[DFT-r2SCAN] erbium disilicide (space group I4_1/amd) (remark: doubtful: it relaxed to a cell whose proportions differ from the given one's by over 8%): volume per atom = 19.2 Å^3/atom
[PBE0] cubic spinel cadmium indate: volume per atom = 13.8 Å^3/atom; vs lab value: volume 13.75 Å³/atom (diffraction)
[r2SCAN+D3(BJ)] Bi2Se2Te (space group Immm): volume per atom = 33.5 Å^3/atom; vs lab value: Bi2Se2Te (R-3m): volume 29.43 Å³/atom (diffraction)
[DFT-PBEsol] ScAlO3 perovskite (space group Pnma): volume per atom = 9.3 Å^3/atom; vs lab value: volume 9.30 Å³/atom (293 K, diffraction)
[r2SCAN+rVV10] HfFeGa5 (space group P4/mmm): volume per atom = 15.5 Å^3/atom
[DFT (LDA)] TiTa2V3N6 (space group P3m1): volume per atom = 9.2 Å^3/atom
[DFT-HSE06] BaRa3F8 (space group Pm-3m): volume per atom = 21.4 Å^3/atom
[DFT-r2SCAN] Na2LiAg3C6 (space group R32), +2.25% uniaxial strain along [11-20]: volume per atom = 19.8 Å^3/atom
[DFT-HSE06] Nb2TaV3 (space group R-3m): volume per atom = 15.8 Å^3/atom
[DFT-r2SCAN] RhNiAl2 (space group Fm-3m): volume per atom = 12.6 Å^3/atom
[MS0] Mg3Y6Al2In (space group Immm): volume per atom = 25.3 Å^3/atom
[MACE-MPA-0 (machine-learned potential)] TiV3 (space group P4/mmm): volume per atom = 14.0 Å^3/atom
[SevenNet-l3i5 (machine-learned potential)] HfSn2O6 (space group P-31m): volume per atom = 12.4 Å^3/atom
[DFT-PBEsol] Ti6Nb2VZn3 (space group Cmmm), -2.4% biaxial strain in the (001) plane: volume per atom = 15.3 Å^3/atom
[SCAN] ordered In0.5Al0.5P (space group I-42d): volume per atom = 22.7 Å^3/atom
[DFT-PBEsol] CaCu2Sn (space group R-3m): volume per atom = 20.1 Å^3/atom